With r2SCAN, we obtain for HfZrCoNi3Si4 (space group P2) a cell volume per atom of 13.4 Å³ per atom.
With r2SCAN+D3(BJ), we obtain for alpha-zirconium nitride iodide (space group Pmmn, #59) a cell volume per atom of 24.3 Å³ per atom.
With SevenNet-l3i5 (machine-learned potential), we obtain for SnPbC2Si12 (space group R3m) a cell volume per atom of 19.5 Å³ per atom.
Calculations on AlGaPAs (space group R3m) with GFN1-xTB (tight binding) yield a cell volume per atom of 22.2 Å³ per atom.
With r2SCAN, we obtain for Ge$_{3}$SiO$_{8}$ (space group P2/m, #10) a cell volume per atom of 8.9 Å³ per atom.
Calculations on TaNb$_{3}$O$_{8}$ (space group Cmmm, #65) with MACE-MPA-0 (machine-learned potential) yield a cell volume per atom of 12.2 Å³ per atom.
With PBE, we obtain for W14TaMo (space group I-42m) a cell volume per atom of 16.5 Å³ per atom.
Calculations on SnSiO4 (space group C2) with PBE yield a cell volume per atom of 18.4 Å³ per atom.
Experimentally, Sr2Cu6P5 (I4/mmm) has a volume of 16.06 Å³/atom (293 K, diffraction). With PBE, we obtain for Sr$_{2}$Cu$_{6}$P$_{5}$ (space group I4/mmm, #139) a cell volume per atom of 16.1 Å³ per atom.
With PET-OMat-S (machine-learned potential), we obtain for BeGeAs$_{2}$ (space group R3m, #160) a cell volume per atom of 20.4 Å³ per atom.
With PBEsol, we obtain for Hf$_{2}$NbC$_{3}$ (space group Immm, #71) a cell volume per atom of 11.8 Å³ per atom.
Calculations on Rb$_{2}$NaAgTi$_{2}$O$_{6}$ (space group C2, #5) with PBEsol yield a cell volume per atom of 15.0 Å³ per atom.